At the PBEsol level, monoclinic CdLiRbO₂ [C2/m, no. 12] (under biaxial strain of +1% in the (001) plane) shows a static dielectric constant of 10.
According to PBEsol, Sr5CaO6 [C2/m] has a static dielectric constant of 21.
According to r2SCAN, rhombohedral BiGaMg₂O₆ [R3, no. 146] has a static dielectric constant of 13.
According to PBEsol, cubic ordered Mg₀.₇₅Hg₀.₂₅Se [P4̄3m, no. 215] has a static dielectric constant of 10.
At the r2SCAN level, orthorhombic rubidium pentafluoroantimonate (Rb₂SbF₅) [Cmcm, no. 63] shows a static dielectric constant of 7.
According to PBEsol, tetragonal Al₂CS [P4̄m2, no. 115] has a static dielectric constant of 11.
At the r2SCAN level, tetragonal Sr₄Sb₂O [I4mm, no. 107] (-2% strain applied along the [001] axis) shows a static dielectric constant of 26.
Experiment gives unstrained CaNb2O6 (Pbcn) a static permittivity of 22.8 (298 K, component 11, at 5-500 kHz). At the r2SCAN level, monoclinic calcium metaniobate (CaNb₂O₆) [C2/m, no. 12] (under biaxial strain of +0.5% in the (001) plane) shows a static dielectric constant of 15.
As measured, unstrained GeO2 (P42/mnm) has a static permittivity of 14.5 (single crystal, in the basal plane, infrared reflectance). At the PBEsol level, orthorhombic germanium dioxide (GeO₂) [Pna2₁, no. 33] (-1% strain applied along the [100] axis) shows a static dielectric constant of 5.
Experimentally, BaSnO3 (perovskite, Pm-3m) has a static permittivity of 18 (298 K). According to PBEsol, orthorhombic barium stannate (BaSnO₃) [Pnma, no. 62] has a static dielectric constant of 13.
According to PBEsol, cubic Pt₃PdTi₄Ge₄ [P4̄3m, no. 215] (remark: doubtful) has a static dielectric constant of 25.
At the r2SCAN level, Zr4Pt4PbGeSn2 [Cm] shows a static dielectric constant of 20.
At the PBEsol level, rhombohedral SrBaPCl [R3m, no. 160] (remark: doubtful) shows a static dielectric constant of 15.
According to r2SCAN, brownmillerite Sr2In2O5 [Ima2] (-1.6% uniaxial strain along [100]) has a static dielectric constant of 12.
At the r2SCAN level, Sr2CaPbTe4 [P2/m] (+0.5% uniaxial strain along [001]) shows a static dielectric constant of 17.
At the r2SCAN level, orthorhombic HgCa₂F₆ [Immm, no. 71] ((001) biaxial strain, ε∥ = +2.4%, ε⊥ = 0) shows a static dielectric constant of 10.
Experiment gives LiNb3O8 (P21/c) at ambient pressure a static permittivity of 34. According to r2SCAN, monoclinic lithium triniobate (LiNb₃O₈) [Cm, no. 8] (pressurized to 4 GPa) has a static dielectric constant of 25.
At the r2SCAN+D4 level, RbO2Cl [Cmcm] shows a static dielectric constant of 5.
At the PBEsol level, orthorhombic ordered ZnS₀.₈Te₀.₂ [Imm2, no. 44] (remark: doubtful) shows a static dielectric constant of 10.
According to r2SCAN, BaSrAg2S2Se [Cm] (at 2 GPa) has a static dielectric constant of 12.
According to r2SCAN, tetragonal Y₂MgSiN₄ [I4̄2m, no. 121] has a static dielectric constant of 12.
According to r2SCAN+D3(BJ)-ATM, monoclinic Cu₂AgFrTe₂ [C2/m, no. 12] has a static dielectric constant of 7.
At the r2SCAN level, wurtz-stannite copper zinc silicon sulfide (pressurized to 10 GPa) shows a static dielectric constant of 8.
At the r2SCAN+D3(BJ)-ATM level, SrS2O6 [R3] shows a static dielectric constant of 4.
At the r2SCAN level, triclinic Al₂Au₂S₂TeSe [P1, no. 1] shows a static dielectric constant of 9.
According to r2SCAN, tetragonal CaCs₂H₄ [I4/mmm, no. 139] has a static dielectric constant of 8.
According to PBEsol, rhombohedral KFrI₂ [R3̄m, no. 166] ((0001) biaxial strain, ε∥ = +3%, ε⊥ = 0) has a static dielectric constant of 7.
According to r2SCAN, trigonal lithium hexafluorotitanate (Li₂TiF₆) [P3̄1m, no. 162] has a static dielectric constant of 10.
According to PBEsol, orthorhombic Ba₄Se₂STe [Pmmm, no. 47] has a static dielectric constant of 15.
At the r2SCAN level, tetragonal CdNaKTe₂ [I4̄m2, no. 119] shows a static dielectric constant of 16.
In experiments on unstrained ZnS (F-43m), the static permittivity is 8.9 (300 K, oscillator fit to infrared reflectivity). At the PBEsol level, trigonal zinc sulfide (ZnS) [P3m1, no. 156] (under biaxial strain of -2% in the (112̄0) plane) shows a static dielectric constant of 9.
According to PBEsol, monoclinic Be₄Li₂NaKSb₃P [Cm, no. 8] (remark: doubtful) has a static dielectric constant of 15.